Simulation summary

We ran BEEF-vdW on Pt2CuAl5 [Pm] and found that its mean atomic volume is 15.1 Å³/atom.
We ran vdW-DF3-opt1 on ZrSnPt3Se10 [P3m1] and found that its mean atomic volume is 22.2 Å³/atom.
When ordered HgS0.6Se0.4 [R3m, #160] is calculated with PET-MAD-S 1.6 (machine-learned potential), the mean atomic volume is 27.6 Å³/atom.
When Fe2GeSiY [I4mm, #107] (under biaxial strain of +0.75% in the (001) plane) is calculated with HSE06 (remark: doubtful: the run may have ended in a false, metastable or unconverged electronic or spin state), the mean atomic volume is 15.9 Å³/atom.
We ran LDA on GeHf2S4Se2 [Cm, #8] (under uniaxial strain of -1.5% in the [010] direction) and found that its mean atomic volume is 21.6 Å³/atom.
We ran PBEsol on AlGe [P-1] and found that its mean atomic volume is 20.9 Å³/atom.
When Ba2SiZn [R3m, #160] is calculated with HSE06, the mean atomic volume is 37.7 Å³/atom.
We ran LDA on LaYCu2Se4 [P-3m1] and found that its mean atomic volume is 29.4 Å³/atom.
When SmYO2Br2 [Imma] is calculated with PBEsol, the mean atomic volume is 20.4 Å³/atom.
When Nb4Zr [R-3m, #166] is calculated with HSE12, the mean atomic volume is 18.8 Å³/atom.
We ran PBEsol on CuSe2Tl [P-4m2, #115] and found that its mean atomic volume is 25.2 Å³/atom. In experiments on CuSe2Tl (I-42d), the volume is 24.81 Å³/atom (diffraction).
When CoSi2TaZr [F222, #22] is calculated with r2SCAN (remark: doubtful), the mean atomic volume is 15.9 Å³/atom.
We ran r2SCAN on BaCdO2 [P3_121, #152] and found that its mean atomic volume is 19.6 Å³/atom. In the lab, BaCdO2 (Pnma) shows a volume of 16.86 Å³/atom (diffraction).
We ran optB88-vdW on MoS4Sn [Amm2, #38] and found that its mean atomic volume is 21.8 Å³/atom.
When GaIn3Se2Te2 [Cm, #8] is calculated with r²SCAN+D3(BJ), the mean atomic volume is 31.9 Å³/atom.
We ran PET-MAD-S 1.6 (machine-learned potential) on AsCuLa [P6_3/mmc, #194] and found that its mean atomic volume is 21.4 Å³/atom.